Computed values

formula, space group, theory, result, experimental value
ZnCoF6, R-3, HSE, electronic permittivity 3.07; refractive index 1.75; birefringence 0.032; reflectance below the gap 0.075; electronic polarisability 8.76 Å³ per formula unit, -
copper magnesium rhodium fluoride CuMgRhF6, P42nm, HSE, electronic permittivity 4.47; refractive index 2.11; birefringence 0.297; reflectance below the gap 0.128; electronic polarisability 13.6 Å³ per formula unit, -
barium magnesium titanium oxide BaMg2Ti2O7, Imm2, HSE, electronic permittivity 4.30; refractive index 2.07; birefringence 0.102; reflectance below the gap 0.122; electronic polarisability 17.2 Å³ per formula unit, -
YNbO2(SeO3)2, Cmce, HSE, electronic permittivity 3.88; refractive index 1.97; birefringence 0.223; reflectance below the gap 0.106; electronic polarisability 19.0 Å³ per formula unit, -
SrAl2O(BO3)2, R32, r²SCAN, electronic permittivity 2.37; ionic permittivity 2.91; refractive index 1.54; birefringence 0.068; reflectance below the gap 0.045; electronic polarisability 12.5 Å³ per formula unit, -
manganese tin oxide Mn4SnO8, C2/m, HSE, electronic permittivity 4.45; refractive index 2.11; birefringence 0.384; reflectance below the gap 0.127; electronic polarisability 20.3 Å³ per formula unit, -
gadolinium tungsten oxide Gd6WO12, R-3, PBEsol+U, electronic permittivity 4.94; ionic permittivity 18.5; refractive index 2.22; birefringence 0.058; reflectance below the gap 0.144; electronic polarisability 35.5 Å³ per formula unit, -
CaNb2O6, Pbcn, HSE, electronic permittivity 4.12; refractive index 2.03; birefringence 0.102; reflectance below the gap 0.116; electronic polarisability 13.8 Å³ per formula unit, "refractive index 2.1 (along b, immersion in S-Se melts)"